crystal & space group & case & theory & remark & calculated bandgap [eV] & lab value \\
\hline
RbAlPH & P6$_{3}$mc, no. 186 & (11-20) surface plane, slab thickness = 7.9 Å & WC & - & 1.76 & - \\
layered perovskite Sr$_{2}$RuO$_{4}$ & I4/mmm, no. 139 & (001) surface plane, slab thickness = 19.0 Å & r²SCAN & - & 0.00 & - \\
Ti$_{2}$VC$_{3}$ & I4/mmm, no. 139 & - & LDA & - & 0.00 & - \\
BeTlCl$_{3}$ & C2/m, no. 12 & (110) surface plane, slab thickness = 6.8 Å & HSE & - & 5.57 & - \\
Ti$_{2}$Pt$_{2}$InSb & I-42d, no. 122 & - & MS0 & - & 1.01 & - \\
La$_{8}$PdSn$_{2}$ & C2/m, no. 12 & - & AM05 & - & 0.00 & - \\
pyrite-type MgTe$_{2}$ & - & - & WC & - & 1.10 & - \\
Y$_{3}$Lu$_{3}$Ru$_{4}$Ni$_{2}$ & I4/mmm, no. 139 & - & r²SCAN & - & 0.00 & - \\
Ca$_{2}$Ir$_{2}$In & - & (100)-oriented film, around 10 Å in thickness, indices relative to the ordered structure's axes & HSE & - & 0.00 & - \\
tetragonal FeTlRb$_{2}$O$_{4}$ & I-4, tetragonal & - & evGW0@r2SCAN & not the ground state & 1.68 & - \\
La$_{6}$InSn$_{2}$ & P-62m, no. 189 & - & HSE & - & 0.00 & - \\
Hf$_{5}$Ru$_{4}$Co & P4/mmm, no. 123 & (101) surface plane, slab thickness = 12.5 Å & HISS & - & 0.00 & - \\
NiIr$_{2}$Si$_{2}$ & C2/m, no. 12 & - & HSE & - & 0.00 & - \\
BaZnTiSe$_{4}$ & - & (100)-oriented film, around 12 Å in thickness, indices relative to the ordered structure's axes & HISS & - & 2.97 & - \\
Pt$_{2}$Cu$_{5}$Ge & Pbam, no. 55 & - & HSE & - & 0.00 & - \\
Ca$_{2}$Mg$_{10}$Al$_{3}$Ga & C2, no. 5 & - & BEEF-vdW & - & 0.00 & - \\
MgHoSn & I4/mmm, no. 139 & - & r²SCAN & - & 0.00 & - \\
SbSeCl & R-3m & sheet, 5 layers & HSE06+D3 & - & 1.47 & - \\
CaPdAs$_{2}$ & Cmcm, no. 63 & (001) surface plane, slab thickness = 4.6 Å & HSE & - & 0.00 & - \\
Nb2Cu3Al & P63/mmc & - & HSE & - & 0.00 & - \\
BiBr$_{3}$ & R-3, no. 148 & - & HSE06+D3(BJ) & - & 3.50 & - \\
Ca$_{2}$LaCu & P4mm, no. 99 & (110) surface plane, slab thickness = 5.1 Å & r2SCAN+SOC & - & 0.00 & - \\
TaNbWMo & P4mm, no. 99 & (110) surface plane, slab thickness = 9.0 Å & r2SCAN+SOC & - & 0.00 & - \\
VO$_{2}$ & P-1, no. 2 & (100) surface plane, slab thickness = 9.2 Å & HSEsol & - & 1.49 & bulk VO2 (P-1): band gap = 0.6 eV (infrared micro-reflectance and micro-ellipsometry) \\